First-principles data

- GeSi2O6 in C2, no. 5: GGA-PBEsol mean atomic volume 13.1 Å³/atom
- 1T-hafnium disulfide, biaxially strained by +3% in the (0001) plane, cell otherwise fixed: PBE+D3(BJ) lowest q = 0 optical phonon frequency ν_opt (minus sign if imaginary) 141.6 cm⁻¹, direction-averaged optical dielectric constant 8.191, n_∞ (orientational average) 2.862 [measured: unstrained HfS2 (P-3m1): electronic permittivity = 6.2 (in the basal plane), refractive index = 2.49]
- D024 HfPt3: r²SCAN electronic density of states near the Fermi level (within about 0.4 eV) 0.195 states/eV per atom
- MgHgSe2 in P-4m2: PBE0 theoretical smallest direct gap 2.055 eV
- TaNbO2Se2, nanosheet: GGA-PBEsol electronic density of states near the Fermi level (within about 0.2 eV) 0.593 states/eV per atom
- PbCaCd2O4 in P4/mmm, no. 123: MACE-MPA-0 (machine-learned potential) lowest q = 0 optical phonon frequency ν_opt (minus sign if imaginary) -160.2 cm⁻¹
- TiMo4Cr3N8 in P3m1, no. 156, biaxial ε_∥ = -1.5%, (0001) plane: r²SCAN lattice constant a 2.765 angstrom, c-axis lattice parameter 21.95 angstrom, D_calc 7.997 g/cm^3, mean nearest-neighbour distance 2.081 angstrom, minimum first-shell distance around Ti 2.123 angstrom, distance from Ti to its farthest first-shell neighbor 2.130 angstrom
- Si3C2 in Imm2: DFT-LDA theoretical energy band gap 0.00 eV
- K3InCl6 in Fm-3m, no. 225, pressure: 4.5 GPa: HSE06@PBE theoretical smallest direct gap 5.736 eV
- Ta6CN2 in P312, no. 149, biaxial ε_∥ = -0.8%, (10-10) plane: GGA-PBE electronic density of states near the Fermi level (within about 0.2 eV) 0.302 states/eV per atom, strain-induced change in total energy 3.124 meV/atom, direction-averaged in-plane stress σ_ip (positive for tension) -4.495 GPa
- GST124 (GeSb2Te4), nanosheet: HSE06@PBE (remark: doubtful) EA 4.52 eV
- Cd5ZnSSe5 in Pm: GGA-PBE enthalpy of formation -0.62 eV atom⁻¹
- CdSb in Pbca, -1.5% biaxial strain in the (001) plane: PBE+D3 theoretical energy band gap 0.17 eV [measured: unstrained CdSb (Pbca): band gap = 0.45 eV (298 K)]
- CdHgZn3S5 in R3m, no. 160, biaxial ε_∥ = -1.6%, (0001) plane: PET-OMat-S (machine-learned potential) strain-induced change in total energy 3.908 meV/atom, direction-averaged in-plane stress σ_ip (positive for tension) -1.782 GPa
- CsCl-type cesium bromide in Pm-3m, no. 221, pressure: 3 GPa: PET-MAD-S 1.6 (machine-learned potential) (remark: without LO-TO splitting) top zone-centre optical mode 100 cm⁻¹ [measured: CsBr (Pm-3m) at ambient pressure: highest zone-centre phonon = 76.39 cm⁻¹ (measured phonon dispersion)]
- SbRb3 in Fm-3m, no. 225, using the SbK3 cell parameters: HSE06@PBE theoretical smallest direct gap 1.850 eV [measured: SbRb3 (cubic, Li3Bi type, Fm-3m): band gap = 1.0 eV (p-type)]
- HfSiC2 in R3m, at 6 GPa: HSE06@PBE theoretical energy band gap 2.05 eV
- zincblende silicon carbide, strained +1.2% in shear between [001] and [110]: B3LYP theoretical smallest direct gap 6.255 eV [measured: unstrained SiC (cubic, F-43m): smallest direct gap = 6.0 eV (300 K)]
- willemite-II silicon nitride in I-43d, no. 220: GGA-PBEsol mean atomic volume 9.6 Å³/atom [measured: Si3N4 (P63/m): volume = 10.39 Å³/atom (200 K, diffraction)]
- ZnSc2S4, nanosheet, using the ZnIn2S4 cell parameters: MS2 (remark: doubtful) work function φ 6.90 eV
- SnZrS2Te2 in P-6m2: DFT-LDA mean atomic volume 24.1 Å³/atom
- ScPb2NbO6 in Amm2, -1% biaxial strain in the (001) plane: r²SCAN distance from O to its farthest first-shell neighbor 2.396 angstrom, strain component in the direction normal to (001) 0.782 %
- W4Se3Te5 in P3m1: rev-vdW-DF2 mean atomic volume 23.5 Å³/atom
- MgCdCl4, sheet: GGA-PBEsol E_vac − E_VBM 7.95 eV
- MgCuNF in P3m1, no. 156: GGA-PBEsol electronic density of states near the Fermi level (within about 0.2 eV) 1.171 states/eV per atom, average Fermi velocity 1.211 10⁵ m/s
- InSbTe3, nanosheet, under an in-plane biaxial strain of -1%: GGA-PBE (remark: doubtful) EA 4.46 eV
- Ti2AgCu in P4mm, no. 99, biaxial ε_∥ = +0.75%, (001) plane: GGA-PBE mean atomic volume 15.9 Å³/atom
- NiHfTa2O8 in P2, no. 3: GGA-PBE mean atomic volume 11.7 Å³/atom
- Bi4PO4I in C2/m, no. 12, biaxial ε_∥ = -2%, (010) plane: GGA-PBEsol lattice constant a 12.44 angstrom, b 3.910 angstrom, c-axis lattice parameter 7.990 angstrom, D_calc 9.366 g/cm^3, mean nearest-neighbour distance 2.412 angstrom, minimum first-shell distance around Bi 2.208 angstrom
- HfSSe, sheet: r²SCAN (remark: doubtful) E_vac − E_VBM 5.98 eV
- SnGeS2, sheet, on the lattice of SnGeSe2: HSEsol theoretical smallest direct gap 2.441 eV
- Cs2CuLaCl6 in Fm-3m, no. 225, pressure: 2 GPa: PBE+D3 mean atomic volume 28.9 Å³/atom